CaMgTe2 (Cmcm) by DD-RSH-CAM => theoretical direct band gap 2.577 eV
copper germanium telluride (No. 44), -1% biaxial strain in the (010) plane by PBEsol+D3(BJ) => D(E) averaged from about 0.2 eV below to about 0.2 eV above EF 0.179 states/eV per atom
LaLuO3 (Pnma), +2% uniaxial strain along [100] by GGA-PBEsol => volume 14.5 Å^3/atom
Cr5Pb (No. 65) by BEEF-vdW (remark: doubtful) => volume 14.7 Å^3/atom
MgCdZn2Te2Se2 (No. 5) by PET-OMAD-S (machine-learned potential) => compression modulus 48 GPa
TiCo2Ni (No. 123) by r²SCAN (remark: doubtful) => softest optical mode frequency at q = 0 (negative if unstable) 204.2 1/cm
Sr2Ni4Si3Ge (No. 38) by r²SCAN => formation energy -0.56 eV atom⁻¹
ZrFe3Co2 (No. 44) by r2SCAN-L => D(E) averaged from about 0.4 eV below to about 0.4 eV above EF 0.932 states/eV per atom, DOS spin polarization near EF -59.91 %, maximum atom-resolved spin moment 2.892 Bohr magnetons
BaLa2Se3 (No. 164) by r2SCAN+SOC => formation energy -2.28 eV atom⁻¹
gamma-magnesium dihydride (No. 60), started as Pca21 by r²SCAN => compression modulus 52 GPa; vs experiment: bulk modulus = 44 GPa (295 K)
MoNAs (No. 36) by r²SCAN => D(E) averaged from about 0.2 eV below to about 0.2 eV above EF 0.234 states/eV per atom
MoPt3 (Pmmn), -1.6% biaxial strain in the (100) plane by GGA-PBEsol => D(E) averaged from about 0.2 eV below to about 0.2 eV above EF 0.675 states/eV per atom, elastic strain energy 14.02 meV per atom, mean in-plane stress (negative in compression) -9.795 GPa
Ta2MoCN2 (No. 40) by HISS+SOC => theoretical band gap 0.00 eV
aluminium arsenate (No. 63) by G0W0+BSE => lowest direct exciton binding energy 0.763 eV, index of refraction n at a wavelength of 589 nm accounting for electron-hole attraction 1.725; vs experiment: AlAsO4 (trigonal, P3121): refractive index = 1.596 (at 589.6 nm)
VPd2Ag (No. 123) by GGA-PBEsol => elastic stiffness c13 143.8 GPa, elastic stiffness c33 236.5 GPa, elastic stiffness c44 79.72 GPa, intraband plasma frequency ωp (isotropic average) 5.663 eV, ħω_p,ab 5.993 eV, intraband plasma frequency ωp (E ∥ c) 4.937 eV
CsRbHOI (No. 8) by GGA-PBEsol (remark: without LO-TO splitting) => top zone-centre optical mode 3640 1/cm
SrCu3O4 (No. 123) by GGA-PBEsol => unit cell dimension a 5.445 angstrom, length of lattice vector c 3.543 angstrom, volumetric mass density 5.411 g/cm³, average nearest-neighbor distance 1.998 angstrom, average distance from Cu to its 4 nearest neighbors 1.917 angstrom; vs experiment: SrCu3O4 (P4/mmm): a = 5.42 Å (film, 30 nm, electron diffraction)
Hf2ZrTe4SSe (No. 8) by r2SCAN+D3(BJ) => volume 28.8 Å^3/atom
RhNi2Zn3 (No. 123) by LDA => D(E) averaged from about 0.2 eV below to about 0.2 eV above EF 0.339 states/eV per atom
CdSnPAs (No. 9) by GGA-PBEsol => Debye temperature (elastic) 250.1 K
MgLa2Y (No. 99) by LDA => formation energy -0.03 eV atom⁻¹
hafnon (hafnium orthosilicate), -1.5% biaxial strain in the (001) plane by GGA-PBEsol => elastic strain energy 6.383 meV per atom, mean in-plane stress (negative in compression) -6.497 GPa
palladium (No. 225), +1.6% biaxial strain in the (110) plane, other dimensions held by WC => D(E) averaged from about 0.2 eV below to about 0.2 eV above EF 2.371 states/eV per atom, mean Fermi speed 2.782 10⁵ m/s, intraband plasma frequency ωp (isotropic average) 7.056 eV, bulk resistivity × MFP, directional mean 4.304 10⁻¹⁶ Ω m²; vs experiment: unstrained Pd (Fm-3m): plasma energy = 5.67 eV (from infrared Drude fit, optical)
HfZrCrN3 (No. 5) by r²SCAN => D(E) averaged from about 0.4 eV below to about 0.4 eV above EF 0.281 states/eV per atom, DOS spin polarization near EF 5.04 %, maximum zone-centre phonon frequency ω_max of the modelled cell 643.5 1/cm, maximum atom-resolved spin moment 2.700 Bohr magnetons